With TM, we obtain for GaZr6Si (space group No. 187) (in the unit cell of Ti6GaSi) a density of states within about 0.2 eV of the Fermi level of 0.526 states/eV per atom.

Calculations on Heusler AlCo2Nb (space group No. 225) (under uniaxial strain of -1.5% in the [001] direction) with DFT (PBEsol) yield a density of states within about 0.2 eV of the Fermi level of 0.414 states/eV per atom, a mean Fermi velocity of 2.808 10⁵ m/s, a spin polarisation near the Fermi level of 33.31 %, a largest spin moment on one atom of 1.023 μB, an energy relative to the unstrained cell of 1.918 meV/atom and a uniaxial stress, positive in tension of -3.100 GPa. When unstrained AlCo2Nb (Fm-3m) is measured, the ordered moment is 0.67 μB (for Co).

With WC, we obtain for Ga4N3P (space group No. 160) a density of states within about 0.2 eV of the Fermi level of 0.068 states/eV per atom.

With r2SCAN meta-GGA, we obtain for TiPtCo2Si4 (space group Pm) a density of states within about 0.2 eV of the Fermi level of 0.506 states/eV per atom.

Calculations on CrZr2HfC4 (space group No. 12) with r2SCAN meta-GGA yield a density of states within about 0.2 eV of the Fermi level of 0.259 states/eV per atom, a spin polarisation near the Fermi level of 53.42 % and a largest spin moment on one atom of 2.163 μB.

Calculations on Ir2Ti2Lu (space group No. 139) with HSE12 yield a density of states within about 0.2 eV of the Fermi level of 0.653 states/eV per atom.

With MS2, we obtain for HfTaGe (space group I4/mmm) a density of states within about 0.2 eV of the Fermi level of 0.449 states/eV per atom.

Calculations on bcc Cr with vdW-DF yield a density of states within about 0.2 eV of the Fermi level of 0.692 states/eV per atom and a mean Fermi velocity of 5.426 10⁵ m/s.